{"formula": "SrMnF₆ (strontium manganese fluoride)", "sg": "Fm3̄m", "xc": "HSE06", "computed band gap [eV]": 5.80}
{"formula": "Cs4PaSe4", "sg": "I-42m", "xc": "HSE06", "computed band gap [eV]": 2.57}
{"formula": "La3AcO4Cl4", "sg": "Pmm2", "xc": "HSE06", "computed band gap [eV]": 5.73}
{"formula": "intermetallic SrScAu₂", "sg": "P4/mmm", "xc": "r2SCAN", "computed band gap [eV]": 0.00}
{"formula": "Na₂CeYSe₄ (sodium cerium yttrium selenide)", "sg": "P2/m", "xc": "HSE06", "computed band gap [eV]": 2.72}
{"formula": "C₈H₇BrO", "sg": "Cc", "xc": "r2SCAN+rVV10", "computed band gap [eV]": 3.37}
{"formula": "Ti(SeO3)2", "sg": "R3", "xc": "HSE06", "computed band gap [eV]": 3.79}
{"formula": "intermetallic Ca₂Ir₃Al₉", "sg": "C2/c", "xc": "r2SCAN", "computed band gap [eV]": 0.00}
{"formula": "Cs₃LaNp₂Se₆ (cesium lanthanum neptunium selenide)", "sg": "C2/m", "xc": "HSE06", "computed band gap [eV]": 1.63}
{"formula": "C9H14Cl3HgN", "sg": "Ama2", "xc": "HSE06", "computed band gap [eV]": 4.39}
{"formula": "Ag₃RhCl₈ (silver rhodium chloride)", "sg": "C222", "xc": "r2SCAN+rVV10", "computed band gap [eV]": 0.00}
{"formula": "Cs₃O₂S₂V", "sg": "Imm2", "xc": "HSE06", "computed band gap [eV]": 3.46}
{"formula": "intermetallic Ru₄Al₁₃", "sg": "C2/m", "xc": "r2SCAN", "computed band gap [eV]": 0.00}
{"formula": "NOSe₂Sm₃", "sg": "C2/m", "xc": "HSE06", "remark": "4f levels left out", "computed band gap [eV]": 2.85}
{"formula": "alpha-O₆SrTa₂", "experiment": "band gap = 4.4 eV (powder, diffuse-reflection absorption spectroscopy)", "xc": "GW (G₀W₀@r2SCAN)", "computed band gap [eV]": 5.30}
{"formula": "VNiB", "sg": "Cmcm", "xc": "r2SCAN", "computed band gap [eV]": 0.00}
{"formula": "Cs2GeBr5F", "sg": "I4mm", "xc": "r2SCAN+rVV10", "computed band gap [eV]": 1.55}
{"formula": "Pu7SbBr12", "sg": "R-3", "xc": "r2SCAN+U", "computed band gap [eV]": 0.00}
{"formula": "C₄H₄O₃N₂", "sg": "P1̄", "xc": "HSE06", "computed band gap [eV]": 3.65}
{"formula": "CeHTe", "sg": "P6₃/mmc", "xc": "HSE06", "computed band gap [eV]": 2.58}
{"formula": "Tl₃AcU₂Te₆ (thallium actinium uranium telluride)", "sg": "C2/m", "xc": "r2SCAN+rVV10", "computed band gap [eV]": 0.62}
{"formula": "Rb₃AlP₂ (rubidium aluminum phosphide)", "sg": "Ibam", "xc": "HSE06", "computed band gap [eV]": 1.29}
{"formula": "La₂Au₄SnSb (lanthanum gold tin antimonide)", "sg": "P3̄m1", "xc": "r2SCAN", "computed band gap [eV]": 0.00}
{"formula": "Br₂Cl₆Pu", "sg": "C2/c", "xc": "HSE06", "computed band gap [eV]": 1.57}